DFT results

Formula, Space group, Case, Functional, Remark, Volume [Å³ per atom], experimental value
Mg2CdZn2O5, R-3m, +1.5% uniaxial strain along [1-100], PBEsol, -, 10.3, -
Y2AlN3, Immm, -, PET-OMat-S (machine-learned potential), -, 12.9, -
RbK4AuSb2, R-3m, -, PBEsol, -, 36.5, -
BiTeBr, P21/m, -, r2SCAN+D3(BJ), -, 36.1, -
Ca4AsBiO, I4mm, -, vdW-DF, -, 26.0, -
CoNi2Zn3, P4/mmm, -, PET-OMat-S (machine-learned potential), -, 12.0, -
BaAu3Si, R3m, -, LDA, -, 22.1, -
stannic oxide, P4_2/nmc, -, LC-ωPBE, -, 11.1, SnO2 (P42/mnm): volume 11.92 Å³/atom (diffraction)
ScTiCo4, F-43m, -, WC, -, 12.4, -
chromium diarsenide, P6_3/mmc, -, HSE06, -, 16.5, -
SrCa5P3At3, Cm, at 3 GPa, PET-MAD-S 1.6 (machine-learned potential), -, 29.6, -
AgCu2GaO4, I-42m, -, vdW-DF-cx, doubtful: it relaxed to a cell whose proportions differ from the given one's by over 8%, 11.3, -
Hg4Te3S, P-43m, -, PET-OMat-S+D3(BJ) (machine-learned potential), -, 32.7, -
In7Al, P-6m2, -, PET-MAD-S 1.6 (machine-learned potential), -, 24.9, -
Ga5AlSb6, P31m, -, PBEsol, -, 28.6, -
CaSnTe2, R-3m, -, mBEEF, -, 33.1, -
ordered Mg0.5Zn0.5O, Pmc2_1, -, LDA, -, 11.4, -
HgAl4As4S, R3m, -, HSE06, -, 23.4, -
Ag4SnBi, F-43m, -, r2SCAN-L, -, 21.7, -
Ta2Se, P4/nmm, +2.4% uniaxial strain along [100], r2SCAN+D3(BJ), -, 18.8, unstrained Ta2Se (P4/nmm): volume 18.67 Å³/atom (diffraction)
In2N, I4_1/amd, -, PBEsol, -, 17.4, -
Al5As3Sb2, I-4m2, -, LDA, -, 24.6, -
CaRhNiSi2, I-4m2, -, r2SCAN, -, 15.8, -
NbMo2Pt, Ama2, -, r2SCAN, -, 16.1, -